Crystal & Symmetry & System & expt. & Method & Remark & Result \\
\hline
KBe4As3 & P4/mmm & - & - & PBEsol & without LO-TO splitting & ω$_{max}$(Γ) 557 cm-1 \\
Hf2GaC & P63/mmc & - & - & r2SCAN & - & intrinsic resistivity at 300 K 19.0 μΩ-cm \\
Sc2Se2Te & Immm & - & - & r2SCAN & - & directionally averaged hole effective mass (harmonic mean) 0.256 m0 \\
Li$_{2}$CsAsBr$_{6}$ & R$\bar{3}$, No. 148 & - & - & r²SCAN+SOC & - & average volume per atom 34.5 Å3/atom \\
V$_{2}$MoS$_{6}$ & R$\bar{3}$, No. 148 & - & - & LDA & - & average volume per atom 15.9 Å3/atom \\
PdK$_{2}$Se$_{2}$ & Immm, No. 71 & - & - & optB88-vdW & - & calculated smallest direct gap 1.216 eV \\
LaYCN2O2 & P3m1 & at 15 GPa & - & PBEsol & without LO-TO splitting & ω$_{max}$(Γ) 2184 cm-1 \\
IrNi$_{7}$Ta$_{4}$ & C2/m, No. 12 & - & - & r2SCAN & - & average volume per atom 13.2 Å3/atom \\
layered perovskite MnRb$_{2}$F$_{4}$ & - & - & - & PBEsol & - & frequency of the highest optical mode at Γ in the computed cell 443.6 cm-1 \\
Nb$_{2}$Ta$_{2}$AsP$_{3}$ & Pmm2, No. 25 & - & - & AM05 & doubtful: it includes the strain energy of another functional's geometry & formation energy from the elements -0.95 eV/atom \\
MoV$_{3}$S$_{5}$Se$_{3}$ & P3m1, No. 156 & - & - & MS-PBEl & doubtful: it includes the strain energy of another functional's geometry & formation energy from the elements -0.77 eV/atom \\
AgNa$_{3}$I$_{3}$Br & Pm$\bar{3}$m, No. 221 & - & - & HSE06 & - & formation energy from the elements -1.26 eV/atom \\
AgCs$_{3}$F$_{6}$ & P$\bar{1}$, No. 2 & at a pressure of 4 GPa & - & HSE12 & doubtful: the cells may be in different spin or electronic states, so their differences needn't come from the stated change & calculated bandgap energy 2.87 eV \\
SnSiO$_{4}$ & P2/c, No. 13 & - & - & rigid-ion Morse (force field) & - & frequency of the lowest Γ-point optical mode (negative values denote imaginary frequencies) 119.8 cm-1 \\
Pt7Ni2 & P-31m & at 7.5 GPa & - & r2SCAN & - & total magnetic moment per atom 0.44 μB per atom \\
PdAgSrSi$_{2}$ & I$\bar{4}$m2, No. 119 & - & - & PBEsol & - & bulk elastic modulus 98 GPa \\
RuTi$_{4}$ & I4/m, No. 87 & - & - & r²SCAN+rVV10 & - & average volume per atom 15.9 Å3/atom \\
Li2CaMgBr6 & R3 & - & - & EV93 & - & directionally averaged hole effective mass (harmonic mean) 1.127 m0 \\
thortveitite-type In$_{2}$Si$_{2}$O$_{7}$ & - & -1% uniaxial strain parallel to [001] & unstrained In2Si2O7 (C2/m): highest zone-centre phonon 1175 cm⁻¹ (infrared spectroscopy) & PET-MAD-S 1.6 (machine-learned potential) & without LO-TO splitting & ω$_{max}$(Γ) 1128 cm-1 \\
AlAuMo & I4mm, No. 107 & - & - & HSE06 & - & calculated bandgap energy 0.00 eV \\
SnGe3S2Se2 & R3m & - & - & HSE12s & doubtful: it relaxed to a cell whose proportions differ from the given one's by over 8% & calculated bandgap energy 0.47 eV \\
MgHgSe$_{2}$ & Pmc2$_{1}$, No. 26 & +1.2% (001) biaxial strain & - & PET-OMAD-S+D3(BJ) (machine-learned potential) & - & average volume per atom 26.8 Å3/atom \\
AlTlPAs & P3m1, No. 156 & - & - & MACE-MPA-0 (machine-learned potential) & - & average volume per atom 25.5 Å3/atom \\
ZnCu$_{2}$SiS$_{2}$Te$_{2}$ & C2, No. 5 & - & - & r2SCAN & - & average volume per atom 21.9 Å3/atom \\